Computed values

* Zn$_5$HfV$_5$BO$_{21}$ (P1, no. 1): r2SCANh volume 11.8 Å³/atom
* ThOS (P2$_1$3, no. 198): r2SCAN+rVV10 volume 20.1 Å³/atom; vs experiment: ThOS (P4/nmm): volume 17.62 Å³/atom (100 K, diffraction)
* InBO$_3$ (R32, no. 155): DFT (r2SCAN) volume 10.7 Å³/atom; vs experiment: InBO3 (R-3c): volume 10.36 Å³/atom (296 K, diffraction)
* Mn$_8$Co$_{13}$As$_8$ (I$\bar{4}$m2, no. 119): DFT (r2SCAN) volume 12.4 Å³/atom
* Co$_2$NiPt (P4/mmm, no. 123): DFT (r2SCAN) volume 12.1 Å³/atom
* Ba2Ti3O8 (Cmmm): DFT (r2SCAN) volume 12.3 Å³/atom
* Re$_6$GaAs$_{13}$ (R3m, no. 160): DFT (r2SCAN) volume 16.8 Å³/atom
* T′-La$_2$CuO$_4$: r2SCAN+U volume 14.4 Å³/atom; vs experiment: La2CuO4 (Cmce): volume 13.58 Å³/atom (diffraction)
* CdSe3I2 (P-1): r2SCANh volume 36.6 Å³/atom
* hexagonal W3TaNaS8 (P63/mmc, no. 194): DFT (r2SCAN) volume 20.6 Å³/atom
* Mg3As2 (C2/m): r2SCAN+rVV10 volume 21.6 Å³/atom; vs experiment: Mg3As2 (Pn-3m): volume 22.70 Å³/atom (diffraction)
* PbMg$_7$S$_8$ (F$\bar{4}$3m, no. 216): hybrid DFT (HSE06) volume 24.2 Å³/atom
* PdSbAs (P2$_1$3, no. 198): r2SCAN+rVV10 volume 20.4 Å³/atom
* Sc$_4$GeSe$_2$ (Cmcm, no. 63): DFT (r2SCAN) volume 21.2 Å³/atom
* (CO$_2$)(TeF$_6$) (Cmmm, no. 65): r2SCAN+rVV10 volume 13.9 Å³/atom
* Ti$_5$ON$_3$ (R3m, no. 160): DFT (r2SCAN) volume 10.4 Å³/atom
* KMoReO$_7$ (Cmc2$_1$, no. 36): r2SCAN+U+rVV10 volume 14.7 Å³/atom
* LaTmP2S2 (Pnma): r2SCAN+rVV10 volume 21.0 Å³/atom
* Sn$_2$Te$_5$ (C2/m, no. 12): r2SCAN+rVV10 volume 35.0 Å³/atom
* KBa$_3$Sn$_2$TaO$_{10}$ (P4/nmm, no. 129): DFT (r2SCAN) volume 14.8 Å³/atom
* Lu$_2$BiInS$_6$ (C2/m, no. 12): r2SCAN+rVV10 volume 25.2 Å³/atom
* PbCu$_{16}$Zn$_8$Si$_7$Te$_{16}$S$_{16}$ (P2, no. 3): r2SCANh volume 22.2 Å³/atom
* Fe$_8$Pt (I4/mmm, no. 139): DFT (r2SCAN) volume 12.2 Å³/atom
* PdSbS (Pca2$_1$, no. 29): r2SCAN+rVV10 volume 20.1 Å³/atom
* Sn$_5$O$_8$ (Pca2$_1$, no. 29): r2SCAN+rVV10 volume 13.8 Å³/atom
* CaAu(BF4)F6 (P3): optB88-vdW volume 15.6 Å³/atom
* RaPd5 (P6/mmm): DFT (r2SCAN) volume 19.8 Å³/atom
* ZnAl (R$\bar{3}$m, no. 166): DFT (r2SCAN) volume 15.2 Å³/atom
* Ti$_2$WOs$_3$ (P$\bar{3}$m1, no. 164): DFT (r2SCAN) volume 14.8 Å³/atom
* Zr$_2$SiN$_4$ (Fd$\bar{3}$m, no. 227): DFT (r2SCAN) volume 11.8 Å³/atom
* cubic NiP$_2$ (Pa$\bar{3}$, no. 205): DFT (LDA) volume 12.8 Å³/atom; vs experiment: NiP2 (C2/c): volume 14.50 Å³/atom (diffraction)
* alpha-Ga$_2$O$_3$: hybrid DFT (HSE06) volume 9.6 Å³/atom; vs experiment: Ga2O3 (C2/m): volume 10.44 Å³/atom (273 K, diffraction)